Q: What does PBEsol give for W3Ag (R-3m, No. 166)?
A: The calculated density is 17.29 g/cm3, the mean nearest-neighbour (NN) spacing is 2.662 Å, the lattice parameter along the a axis is 9.078 Å, the c lattice constant is 2.662 Å and the mean distance d_avg of the 8 nearest atoms from the Ag site is 2.741 Å.

Q: What does r²SCAN give for PbFeO2 (P4/mmm, No. 123)?
A: The E_form is -0.7 eV atom⁻¹.

Task: estimate the PBEsol result for GeSn2SSe2 (P3m1, No. 156).
Answer: calculated density 5.783 g/cm3, mean nearest-neighbour (NN) spacing 2.792 Å, lattice parameter along the a axis 4.054 Å, c lattice constant 10.09 Å and mean distance d_avg of the 6 nearest atoms from the Ge site 2.785 Å

Q: What does HSE06+D3(BJ)-ATM give for AgTaO3 (C2/c, No. 15)?
A: The calculated direct band gap is 3.704 eV.

Q: What does PET-OMat-S (machine-learned potential) give for Cu2CoSnSe4 (I-42m, No. 121) (+2.4% biaxial strain in the (110) plane)?
A: The volume is 24 Å3/atom.
Experiment gives unstrained Cu2CoSnSe4 (I-42m) a volume of 22.72 Å³/atom (diffraction).

Q: What does PBEsol give for CuSe (P63mc, No. 186)?
A: The D(E) averaged from about 0.2 eV below to about 0.2 eV above E_F is 0.711 states/eV per atom, the mean Fermi velocity ⟨v_F⟩ is 5.000 10⁵ m/s and the E − E(P63/mmc) is 12.39 meV atom⁻¹.

Q: What does PBE give for La2FeGaO6 (R-3, No. 148) (on the lattice of La2FeAlO6)?
A: The mean nearest-neighbour (NN) spacing is 2.058 Å and the mean distance d_avg of the 6 nearest atoms from the Ga site is 1.973 Å.

Task: estimate the PBE result for RhCo2Ni2C2 (Pbam, No. 55).
Answer: magnetic moment 0.1 μB/atom

Q: What does PBEsol give for hcp Cu (+0.8% biaxial strain in the (0001) plane) (remark: without LO-TO splitting)?
A: The ω_max(Γ) is 261 cm^-1.

Task: estimate the r²SCAN result for MoNiSi (F-43m, No. 216).
Answer: D(E) averaged from about 0.2 eV below to about 0.2 eV above E_F 0.442 states/eV per atom, mean Fermi velocity ⟨v_F⟩ 1.764 10⁵ m/s, spin polarisation near the Fermi level 35.85 % and maximum spin magnetic moment on a single atom 1.401 μ_B

Task: estimate the PBE result for Co6CrGe6 (P6/mmm).
Answer: lattice parameter along the a axis 5.029 Å and c lattice constant 7.699 Å

Q: What does LDA give for CsRbLiInCl6 (F-43m, No. 216) (remark: doubtful)?
A: The m_h* (harmonic average over directions) is 1.158 m0.

Task: estimate the HSE06 result for CrTaTe4 (P2/m, No. 10) (spins ferromagnetic).
Answer: calculated E_gap 0.0 eV

Q: What does PBEsol give for AlInN2 (P3m1)?
A: The volume is 13 Å3/atom.

Q: What does PBEsol give for CoNiB (Fmmm) (-2.4% biaxial strain in the (100) plane)?
A: The magnetic moment is 0.2 μB/atom.

Q: What does SCAN give for SnGeSi3 (R3m)?
A: The D(E) averaged from about 0.2 eV below to about 0.2 eV above E_F is 0.050 states/eV per atom.